Calculated properties

Calculations on CaSn<sub>3</sub>O<sub>4</sub> (space group P-62c) with DFT-PBEsol (remark: without LO-TO splitting) yield a highest phonon wavenumber at q = 0 (without LO–TO splitting) of 647 cm⁻¹.
With DFT (r2SCAN), we obtain for chalcopyrite AgAlSe2 (space group I-42d) (+1% uniaxial strain along [100]) (remark: without LO-TO splitting) a highest phonon wavenumber at q = 0 (without LO–TO splitting) of 361 cm⁻¹.
With DFT-PBEsol, we obtain for wurtzite GaAs (space group P6<sub>3</sub>mc) ((11-20) in-plane biaxial strain of -1.5%) (remark: without LO-TO splitting) a highest phonon wavenumber at q = 0 (without LO–TO splitting) of 271 cm⁻¹. In the lab, GaAs (P63mc) shows a highest zone-centre phonon of 267 cm⁻¹ (nanostructure, Raman scattering at room temperature).
With DFT (r2SCAN), we obtain for Mg3AsBr3 (space group Pm) (remark: without LO-TO splitting) a highest phonon wavenumber at q = 0 (without LO–TO splitting) of 360 cm⁻¹.
Calculations on MgPbZnSnTe<sub>4</sub> (space group P2/m) (lattice parameters set to MgPbCdSnTe<sub>4</sub> values) with DFT (r2SCAN) (remark: without LO-TO splitting) yield a highest phonon wavenumber at q = 0 (without LO–TO splitting) of 173 cm⁻¹.
Calculations on Ta<sub>2</sub>Pt<sub>2</sub>In (space group I4/mmm) with DFT-PBEsol (remark: without LO-TO splitting) yield a highest phonon wavenumber at q = 0 (without LO–TO splitting) of 179 cm⁻¹.
With DFT-PBEsol, we obtain for Ti<sub>2</sub>NbGe<sub>3</sub> (space group P-6m2) (remark: without LO-TO splitting) a highest phonon wavenumber at q = 0 (without LO–TO splitting) of 323 cm⁻¹.
With PET-OMat-S+D3(BJ) (machine-learned potential), we obtain for CsSiTe<sub>3</sub> (space group P-1) (remark: without LO-TO splitting) a highest phonon wavenumber at q = 0 (without LO–TO splitting) of 377 cm⁻¹.
Calculations on TiRu<sub>5</sub>Si<sub>4</sub> (space group P4/mmm) with DFT-PBEsol (remark: without LO-TO splitting) yield a highest phonon wavenumber at q = 0 (without LO–TO splitting) of 464 cm⁻¹.
Calculations on Be4CdTe5 (space group I-4m2) (+0.8% uniaxial strain along [001]) with GFN1-xTB (tight binding) (remark: without LO-TO splitting) yield a highest phonon wavenumber at q = 0 (without LO–TO splitting) of 633 cm⁻¹.
With DFT-PBEsol, we obtain for Zn3Al (space group P63/mmc) (remark: without LO-TO splitting) a highest phonon wavenumber at q = 0 (without LO–TO splitting) of 268 cm⁻¹.
With vdW-DF2, we obtain for 1T-NbTe<sub>2</sub> (remark: without LO-TO splitting) a highest phonon wavenumber at q = 0 (without LO–TO splitting) of 223 cm⁻¹. Experiment gives NbTe2 (monoclinic distorted 1T, C2/m) a highest zone-centre phonon of 254.1 cm⁻¹ (Raman spectroscopy).
With DFT (r2SCAN), we obtain for ordered Hf<sub>0.5</sub>Ti<sub>0.5</sub>Au (space group P4mm) (P = 2.5 GPa) (remark: without LO-TO splitting) a highest phonon wavenumber at q = 0 (without LO–TO splitting) of 260 cm⁻¹.
With DFT-PBEsol, we obtain for Hg<sub>3</sub>S<sub>2</sub>Te (space group R3m) (remark: without LO-TO splitting) a highest phonon wavenumber at q = 0 (without LO–TO splitting) of 266 cm⁻¹.
Calculations on B2 PdAl (space group Pm-3m) (+1.2% biaxial strain in the (001) plane) with SG4 (remark: doubtful: the k-mesh, or the interpolation on it, may be too coarse; without LO-TO splitting) yield a highest phonon wavenumber at q = 0 (without LO–TO splitting) of 241 cm⁻¹.
With EAM (force field), we obtain for ZrPd<sub>2</sub>Au (space group I4/mmm) (P = 10 GPa) (remark: without LO-TO splitting) a highest phonon wavenumber at q = 0 (without LO–TO splitting) of 222 cm⁻¹.
Calculations on ordered In<sub>0.8</sub>Al<sub>0.2</sub>As (space group I-4m2) with PET-OMAD-S (machine-learned potential) (remark: without LO-TO splitting) yield a highest phonon wavenumber at q = 0 (without LO–TO splitting) of 337 cm⁻¹.
Calculations on Mg2SSe (space group P-4m2) with DFT-PBEsol (remark: without LO-TO splitting) yield a highest phonon wavenumber at q = 0 (without LO–TO splitting) of 326 cm⁻¹.
With SevenNet-l3i5 (machine-learned potential), we obtain for PbCl<sub>2</sub> (space group P2<sub>1</sub>/m) ((100) in-plane biaxial strain of +1%) (remark: without LO-TO splitting) a highest phonon wavenumber at q = 0 (without LO–TO splitting) of 179 cm⁻¹.
Calculations on ZnSe (space group P3m1) (+2% biaxial strain in the (0001) plane) with DFT-PBEsol (remark: without LO-TO splitting) yield a highest phonon wavenumber at q = 0 (without LO–TO splitting) of 238 cm⁻¹. Experiment gives unstrained ZnSe (zinc blende, F-43m) a highest zone-centre phonon of 205 cm⁻¹ (powder, 300 K, Raman scattering).
With PET-OMat-S (machine-learned potential), we obtain for L21 Co<sub>2</sub>MnGa ((111) in-plane biaxial strain of +2%) (remark: without LO-TO splitting) a highest phonon wavenumber at q = 0 (without LO–TO splitting) of 262 cm⁻¹. When Co2MnGa (Fm-3m) is measured, the highest zone-centre phonon is 260 cm⁻¹ (film, room-temperature infrared reflectance and transmittance).
Calculations on Ti<sub>2</sub>AlCu (space group P4/mmm) with hybrid DFT (HSE06) (remark: doubtful: a missing or small moment may come from starting with too little spin, or none; without LO-TO splitting) yield a highest phonon wavenumber at q = 0 (without LO–TO splitting) of 344 cm⁻¹.
Calculations on LiHg<sub>2</sub>BSe<sub>4</sub> (space group I-4) ((001) plane strained biaxially by +3%, remaining dimensions unchanged) with DFT-PBEsol (remark: without LO-TO splitting) yield a highest phonon wavenumber at q = 0 (without LO–TO splitting) of 534 cm⁻¹.
With DFT-PBEsol, we obtain for CsAcSeTe (space group R3m) (-1.6% uniaxial deformation along [0001]) (remark: without LO-TO splitting) a highest phonon wavenumber at q = 0 (without LO–TO splitting) of 128 cm⁻¹.